Simulation summary

PBEsol predicts that Hf$_{2}$NiCu (space group Amm2) ((010)-plane biaxial strain: +1.6%, cell clamped out of plane) (remark: doubtful) has a mean in-plane stress, positive in tension of 5.416 GPa. r2SCAN predicts that rock-salt TiC has a volume of 10.2 Å³ per atom. In experiments on it, the volume is 10.13 Å³/atom (diffraction).